| Compound | Space group | experiment | Functional | Volume [Å³/atom] |
|---|---|---|---|---|
| hexagonal Mo$_3$NbRe$_3$ | P-6m2, #187 | - | r2SCAN+rVV10 | 15.9 |
| rhombohedral F$_6$SrTi | R-3m, #166 | - | DFT-HSE06 | 13.2 |
| orthorhombic B$_2$FeMn$_4$Nb$_2$ | Pmmn, #59 | - | DFT-r2SCAN | 12.8 |
| Y2BrCl2 | C2/m | - | r2SCAN+rVV10 | 26.5 |
| orthorhombic AlClO | Pmmn, #59 | volume 16.71 Å³/atom (diffraction) | DFT-r2SCAN | 15.4 |
| tetragonal Ba$_3$Cl$_2$InO$_5$Tl | I4mm, #107 | - | DFT-r2SCAN | 19.6 |
| cubic CoGaRh$_2$ | Fm-3m, #225 | - | DFT-PBE | 13.4 |
| VMn2H6 | Immm | - | DFT-r2SCAN | 6.9 |
| rhombohedral EuF$_6$Ge | R-3m, #166 | - | r2SCAN+rVV10 | 12.2 |
| Hf5Sn2Sb2 | Cmcm | - | r2SCAN+rVV10 | 21.4 |
| orthorhombic BaIn$_2$Te$_4$ | Cccm, #66 | - | DFT-PBE | 39.5 |
| orthorhombic AlClSe | Pnma, #62 | - | r2SCAN+rVV10 | 25.7 |
| (H3O)SiH3F2 | P1 | - | r2SCAN+D3 | 9.9 |
| tetragonal CsF$_7$Na$_2$Pb$_2$ | I4/mmm, #139 | - | DFT-r2SCAN | 19.4 |
| monoclinic Co$_5$Li$_3$O$_8$ | P2/m, #10 | - | r2SCAN+U | 8.4 |
| HgCdAsBr2 | P21/c, No. 14 | - | r2SCAN+rVV10 | 27.7 |